First-principles data

HgIn2S4 thiospinel by HSE06@PBE => calculated band gap 1.2 eV [expt.: band gap 2.0 eV (spinel, 300 K, direct, optical)]
Mn2Al5 (P4/mbm), (100) surface, 8.8 Å film by PBE => calculated band gap 0.0 eV
NaNO2 (Imm2), (110) surface, 6.1 Å film by HSE06@PBE => calculated band gap 4.7 eV [expt.: bulk NaNO2 (Imm2): optical gap 3.14 eV (293.15 K, optical absorption edge)]
antifluorite Mg2Sn (Fm-3m), (111) surface, 3.9 Å film by r2SCAN => calculated band gap 0.7 eV [expt.: bulk Mg2Sn (antifluorite, Fm-3m): band gap 0.35 eV (at 0 K)]
ordered Sc0.5In0.5N, (010)-cut slab, approx. thickness 9 Å, Y instead of the outermost Sc by PBE => calculated band gap 1.4 eV
Cd2Zn4S3Te2Se (Cm) by PBEsol+D3(BJ) => calculated band gap 0.2 eV
CdZn4SSe4 (Imm2) by HSE06@PBE => calculated band gap 2.0 eV
La3YO6 (P3m1), (11-20) surface, 7.7 Å film by PBE => calculated band gap 2.8 eV